formula & space group & system & functional & remark & result & observed \\
\hline
fcc iridium & - & - & PBE & - & c$_{44}$ 255.1 GPa; Poisson's ratio from the Hill-averaged bulk and shear moduli 0.246; aggregate compressional wave velocity V$_P$ 5.307 km/s; aggregate shear-wave velocity V$_S$ 3.081 km/s; Θ$_D$ (elastic) 417.0 K & C44 270 GPa (0 K), Poisson's ratio 0.26 (fcc, 298 K, annealed), longitudinal speed of sound 5.38 km/s (298 K), transverse speed of sound 3050 m/s, or 3.05 km/s (fcc), Debye temperature 425 K (fcc, 0 K) \\
orthorhombic GeS & Pnma & - & rVV10 & - & atomic volume 22.2 Å^3/atom & volume 20.54 Å³/atom (diffraction) \\
Al$_2$PBr & No. 166 & - & LDA & - & atomic volume 19.6 Å^3/atom & - \\
YGaAlN3 & Cm & +1.5% shear strain between [001] and [100] & HSE06@PBE & - & theoretical bandgap 3.63 eV & - \\
HgZn$_4$Te$_5$ & No. 82 & - & vdW-DF-cx & - & theoretical smallest valence-to-conduction band gap at the same k-point 0.695 eV & - \\
Al7P2As5 & R3m & - & PBE & - & K$_0$ 71 GPa & - \\
Al$_5$InSb$_6$ & No. 157 & -1% biaxial strain parallel to (0001) & LDA & doubtful & ⟨ε$_∞$⟩ 12.08; long-wavelength refractive index n$_∞$ averaged over polarisation directions 3.476 & - \\
HfZr$_3$C$_2$N$_2$ & No. 8 & -3% biaxial strain parallel to (001) & LDA & - & maximum first-shell bond length around carbon 2.300 Å; ε$_{zz}$ (z normal to the (001) plane) 1.714 % & - \\